Computed values

| Compound | Space group | System | Theory | Remark | Result | measured |
|---|---|---|---|---|---|---|
| Ca4SbBr5 | C2/m | - | DFT-PBEsol | - | lowest optical phonon at the zone centre (negative if imaginary) 38.01 cm⁻¹ | - |
| K2MgI4 | Cmmm | - | DFT-PBEsol | - | lowest optical phonon at the zone centre (negative if imaginary) 41.31 cm⁻¹ | - |
| CoSnF6 | I4/m | no spin | DFT-PBEsol | - | lattice constant a 5.420 Å; lattice constant c 7.851 Å; density 4.200 g/cm³; mean distance to the nearest neighbour 1.919 Å | - |
| C8H7NO2 | P21 | - | r2SCAN+D4 | - | volume 9.5 Å³ per atom | volume = 9.86 Å³/atom (110 K, diffraction) |
| AuGe4 | Ccce | - | optB88-vdW | - | volume 20.7 Å³ per atom | - |
| Zn2Ge | Fm-3m | - | DFT-PBEsol | - | density of states within about 0.2 eV of the Fermi level 0.209 states/eV per atom; mean Fermi velocity 10.32 10⁵ m/s | - |
| WPd6Au2 | C2/m | - | MACE-MPA-0 (machine-learned potential) | - | shear modulus (Hill average) 62.78 GPa; Young's modulus (Hill average) 168.5 GPa; Poisson's ratio (Hill average) 0.342; longitudinal speed of sound in a polycrystal 4.297 km/s; transverse speed of sound in a polycrystal 2.105 km/s; elastic Debye temperature 280.3 K | - |
| BaAl2O4 | P6322 | -1.2% uniaxial strain along [0001] | DFT-PBEsol | - | volume 14.7 Å³ per atom | unstrained BaAl2O4 (P6322): volume = 14.82 Å³/atom (diffraction) |
| Pd3Ag2 | P4/mmm | -1% biaxial strain in the (001) plane | r2SCAN+SOC | - | density of states within about 0.2 eV of the Fermi level 0.708 states/eV per atom | - |
| LaMnSiN | P4/nmm | -3.6% uniaxial strain along [001] | DFT (LDA) | - | magnetic moment 0.27 μB per atom | - |
| Lu2YAlO6 | R-3 | - | SevenNet-0 (machine-learned potential) | - | shear modulus (Hill average) 71.40 GPa; Young's modulus (Hill average) 181.5 GPa; elastic constant C11 313.5 GPa; elastic constant C12 122.0 GPa; elastic constant C13 47.33 GPa; elastic constant C33 190.9 GPa | - |
| C11H24Cl6Ga2Te2 | P-1 | - | TM | - | theoretical smallest direct gap 4.066 eV | - |
| NaIn3P2Te2 | P-4m2 | - | SevenNet-l3i5 (machine-learned potential) | - | formation energy -0.41 eV per atom | - |
| Nb2Co7 | C2/m | - | PBEsol+DMFT | - | largest lasting moment of a d shell in the paramagnet 0.412 μB; largest instantaneous moment of a d shell 1.746 μB; mass enhancement of the quasiparticles 1.599 | - |
| Ruddlesden–Popper bilayer strontium ruthenate | I4/mmm | +2% biaxial strain in the (110) plane, other dimensions held | DFT-PBEsol | - | density of states within about 0.4 eV of the Fermi level 0.463 states/eV per atom; spin polarisation near the Fermi level -17.03 %; largest spin moment on one atom 1.058 μB; energy relative to the unstrained cell 10.52 meV/atom; mean in-plane stress, positive in tension 6.293 GPa | - |
| scandium dioxide | C2/m | -2.4% biaxial strain in the (001) plane | DFT-HSE06 | - | lattice constant a 6.395 Å; lattice constant b 3.283 Å; lattice constant c 5.878 Å; density 4.163 g/cm³; mean distance to the nearest neighbour 1.851 Å; shortest distance from O to its first shell of neighbours 1.416 Å | - |
| VTe2 | P63mc | - | rev-vdW-DF2 | - | volume 25.1 Å³ per atom | VTe2 (C2/m): volume = 24.47 Å³/atom (diffraction) |
| CaZn2Bi2 | P-3m1 | - | BEEF-vdW | without LO-TO splitting | highest zone-center phonon 155 cm⁻¹ | - |
| NbAu2 | P6/mmm | - | MACE-MPA-0 (machine-learned potential) | - | shear modulus (Hill average) 62.31 GPa; Young's modulus (Hill average) 168.9 GPa; elastic constant C11 298.5 GPa; elastic constant C12 168.8 GPa; elastic constant C13 108.5 GPa; elastic constant C33 378.1 GPa | - |
| Pb4SnS4Te | I4mm | -0.5% uniaxial strain along [100] | DFT-r2SCAN | doubtful | hole mass (harmonic mean over directions) 0.340 m_e | - |
| LaNi4Co | Cmmm | - | DFT-PBEsol | - | magnetic moment 0.42 μB per atom | - |
| Zn2GaMg | Pmma | - | MACE-MPA-0 (machine-learned potential) | - | volume 17.2 Å³ per atom | - |
| Mg3Hg2Se5 | I-4m2 | - | LAK | - | electron effective mass 0.17 electron masses | - |
| NiAu2 | Cmmm | Cmmm order | WC | doubtful | density of states within about 0.4 eV of the Fermi level 1.297 states/eV per atom | - |